iron (Fe) (Fm$\bar{3}$m, no. 225) / rSCAN (remark: doubtful) / theoretical band gap: 0.0 eV; vs expt.: Fe (phase not stated): band gap = 0 eV (a metal, no gap)
antifluorite potassium sulphide / GW (G0W0@LDA) / theoretical band gap: 4.1 eV
stishovite (silica) (P4$_{2}$/mnm, no. 136) / SCAN / theoretical band gap: 6.5 eV; vs expt.: optical gap = 8.75 eV (single crystal, 290 K, optical absorption threshold)
GaAl2P2As (P3m1) / PBE0 / theoretical band gap: 2.8 eV
zinc blende gallium arsenide, +1.5% biaxial strain in the (001) plane / PBE0 / theoretical band gap: 1.8 eV; vs expt.: unstrained GaAs (zincblende, F-43m): band gap = 1.4 eV
HfTaN$_{2}$ (P$\bar{6}$m2, no. 187), on the lattice of HfMoN2 / PBE+SOC / theoretical band gap: 0.0 eV
w-aluminum nitride, -1.5% uniaxial strain along [11-20] / rSCAN / theoretical band gap: 5.1 eV; vs expt.: unstrained AlN (2H, P63mc): band gap = 6.2 eV (direct)
hexagonal LiO (P63/mmc) / HSE06@PBE / theoretical band gap: 4.4 eV; vs expt.: optical gap = 3.0 eV (powder, 295 K, UV/Vis diffuse reflectance)
NbAs (I41md), at 2.5 GPa / DFT-PBE / theoretical band gap: 0.0 eV; vs expt.: NbAs (I41md) at ambient pressure: band gap = 0 eV (a metal, no gap)
wurtzite GaN (P63mc), -1.5% biaxial strain in the (0001) plane / PBEsol+D3 / theoretical band gap: 1.8 eV; vs expt.: unstrained GaN (2H, P63mc): band gap = 3.39 eV (300 K)
RuNi (R$\bar{3}$m, no. 166) / DFT-r2SCAN / theoretical band gap: 0.0 eV
Ti3Sb (Pm-3n) / DFT-PBEsol / theoretical band gap: 0.0 eV; vs expt.: band gap = 0 eV (A15, a metal, no gap)